| Formula | Space group | System | lab value | Functional | Remark | Result |
|---|---|---|---|---|---|---|
| berndtite (stannic sulfide) | No. 164 | +1.6% biaxial (0001) strain at constant perpendicular cell length | unstrained SnS2 (P-3m1): smallest direct gap 2.88 eV (optical measurement) | GW (G0W0 from LDA) | - | calculated smallest direct gap 2.187 eV |
| boron nitride (BN) | No. 216 | - | shear modulus 409 GPa (cubic, isotropic average), Young's modulus 900 GPa (cubic, polycrystal, sintered), C11 820 GPa, C12 190 GPa (cubic (c-BN)), C44 480 GPa (cubic) | GFN1-xTB (tight binding) | - | shear modulus (Hill average) 359.4 GPa; Young's modulus (Hill average) 824.7 GPa; elastic constant C11 752.0 GPa; elastic constant C12 208.6 GPa; elastic constant C44 433.4 GPa |
| Ge3Si7 | Imm2 | - | - | GGA-PBEsol | - | mean electron mass 0.23 electron masses |
| CuAl2O2S2 | No. 74 | uniaxially strained by +1% along [010] | - | GGA-PBEsol | - | volume 13.0 Å³ per atom |
| Sr2AuSbS4 | Pmmm | at 1.5 GPa | - | GGA-PBEsol | - | lattice constant a 4.058 Å; lattice constant b 5.574 Å; lattice constant c 8.182 Å; density 5.583 g/cm³; mean distance to the nearest neighbour 2.786 Å; mean distance from the Sr site to its 6 nearest neighbours 2.853 Å |
| ε-iron monosilicide | No. 198 | - | formation enthalpy -19.2 kcal/mol, or -0.416 eV/atom (298 K, listed as formation energy) | LAK | - | energy of formation 0.03 eV per atom |
| HfZrO4 | P21/c | - | - | revTPSS | doubtful: it includes the strain energy of another functional's geometry | energy of formation -3.45 eV per atom |
| rock-salt lithium chloride | No. 225 | (110)-plane biaxial strain: +4.5% | - | r²SCAN | doubtful | hole mass (harmonic mean over directions) 1.171 m_e |
| Ni9Zn3B2C3 | No. 189 | - | - | GGA-PBE | - | lattice constant a 8.246 Å; lattice constant c 2.774 Å |
| L12 YIn3 | - | - | - | vdW-DF-cx | - | density of states within about 0.2 eV of the Fermi level 0.435 states/eV per atom; mean Fermi velocity 7.435 10⁵ m/s; shear modulus (Hill average) 30.44 GPa; Young's modulus (Hill average) 78.40 GPa; elastic constant C11 97.58 GPa; elastic constant C12 43.49 GPa |
| IrCo2RuSi4 | No. 6 | - | - | MACE-MPA-0 (machine-learned potential) | - | energy of formation -0.57 eV per atom |
| YBi2O4Cl | No. 123 | uniaxially strained by +1.5% along [001] | - | GGA-PBE | - | mean transverse strain -0.143 % |
| EuBaHfTiO6 | No. 216 | -3% biaxial (001) strain at constant perpendicular cell length | - | GGA-PBE | - | largest spin moment on one atom 6.564 μB; energy relative to the unstrained cell 34.95 meV/atom; mean in-plane stress, positive in tension -14.59 GPa |
| LiCuS | No. 194 | (0001)-plane biaxial strain: +3% | - | LDA (VWN) | - | calculated smallest direct gap 0.535 eV |
| cobalt metal (Co) | No. 225 | - | saturation moment per atom 1.74 μB (fcc, saturation magnetization) | GGA-PBEsol | - | net moment 1.62 μB per atom |
| cadmium germanium diphosphide (CdGeP2) | No. 160 | - | - | DFT-LDA | - | density of states within about 0.2 eV of the Fermi level 0.265 states/eV per atom |
| ordered Ge0.25Si0.75O2 | No. 12 | (100)-plane biaxial strain: +0.75% | - | DFT-LDA | - | calculated band gap 3.54 eV |
| 3C-carborundum | - | (111)-plane biaxial strain: -1% | - | GGA-PBEsol | - | energy relative to the unstrained cell 3.961 meV/atom; mean in-plane stress, positive in tension -6.172 GPa |
| Y2LuScO6 | No. 146 | R3 configuration, 54% heteroatomic pairs | - | GGA-PBE | - | density 5.984 g/cm³; mean distance to the nearest neighbour 2.158 Å; lattice constant a 5.650 Å; lattice constant c 29.74 Å |
| BiFeO2S | P4mm | +4.5% uniaxial strain along [110] | - | r2SCAN+rVV10 | - | largest spin moment on one atom 3.714 μB |
| β-zirconium monosilicide | - | - | volume 17.49 Å³/atom (diffraction) | DFT-LDA | - | volume 16.9 Å³ per atom |
| LiAgGa2S4 | No. 121 | (001)-plane biaxial strain: +1.2% | - | PBEsol+D3 | - | hole mass (harmonic mean over directions) 0.602 m_e |
| Fe2CoPd | No. 123 | - | - | GGA-PBEsol | - | net moment 1.92 μB per atom |
| boron monoarsenide (BAs) | No. 194 | - | BAs (F-43m): volume 13.63 Å³/atom (diffraction) | GFN1-xTB (tight binding) | doubtful: it relaxed to a cell whose proportions differ from the given one's by over 8% | volume 11.5 Å³ per atom |
| Mg5ZnO6 | No. 12 | ε = -3.6% along [100], all other strain components zero | - | GGA-PBEsol | - | mean electron mass 0.34 electron masses |
| ordered Ba0.5Sr0.5ZrO3 | No. 44 | - | - | GGA-PBEsol | doubtful | hole mass (harmonic mean over directions) 2.381 m_e |
| c-boron monophosphide | - | - | Vickers hardness 33 GPa (indentation), Debye temperature 985 K | GFN1-xTB (tight binding) | - | Vickers hardness (empirical estimate) 20.38 GPa; longitudinal speed of sound in a polycrystal 10.88 km/s; transverse speed of sound in a polycrystal 6.824 km/s; elastic Debye temperature 978.0 K |
| Co2Mn2O7 | No. 43 | - | - | PBE+U | - | lattice constant a 8.659 Å; lattice constant b 19.49 Å; lattice constant c 6.625 Å |
| Mn3Co2NiPb6 | No. 65 | - | - | r²SCAN | - | net moment 1.24 μB per atom |
| Al2Mo | No. 225 | - | - | GGA-PBE | - | volume 18.8 Å³ per atom |
| Fe2Pt2Ni | No. 107 | - | - | GGA-PBE | doubtful: it includes the strain energy of another functional's geometry | energy of formation -0.07 eV per atom |
| NaNi3F7 | No. 74 | - | - | PBE+U | - | largest spin moment on one atom 1.850 μB |